First-principles data

| Compound | Space group | System | Functional | Remark | Result | experiment |
|---|---|---|---|---|---|---|
| anti-Ruddlesden-Popper Ba4Bi2O | - | (001) slab | DFT (PBE) | - | ionization energy 2.90 eV | - |
| monoclinic PbHfGeTe4 | P21/m | - | r2SCAN meta-GGA | - | V/N 34.3 Å3/atom | - |
| LiAsClF5 | P1 | - | r2SCAN+rVV10 | - | conduction-band density of states effective mass 1.13 m_e; minimum directional electron effective mass 0.91 m_e; largest principal value of the conduction-band effective mass tensor 1.40 m_e; energy separation to the next conduction band at the CBM 3.96 eV; m*_DOS,h 13.57 m_e; minimum eigenvalue of the hole effective-mass tensor 3.18 m_e | - |
| GaAs, doped with 10^16.91 cm⁻³ Be, grown at 650 °C with anion share 0.1 | - | - | Our DFT code (r2SCAN) | an upper limit | log10 of the compensating charge concentration in cm⁻³ 12 | - |
| orthorhombic MgAlBO4 | Pnma | - | r2SCAN meta-GGA | - | V/N 8.3 Å3/atom | volume 8.66 Å³/atom (diffraction) |
| fourfold-coordinated F adjacent to Ge and Sr in ZrO2 at Δμ(O) = −3 eV | - | - | VASP (HSE06 single points, Freysoldt) | - | thermal depth of the first trapped electron 1.14 eV; optical ionisation energy of the first captured electron 2.70 eV | - |
| monoclinic Y2O2(SO4) | C2/c | - | r2SCAN meta-GGA | - | self-trapping energy for holes 0.83 eV; hole polaron level depth (ε_pol − E_VBM) 2.29 eV | - |
| tetragonal TaSiAs | P4/nmm | - | r2SCAN+rVV10 | - | formation energy from the elements -0.57 eV/atom | - |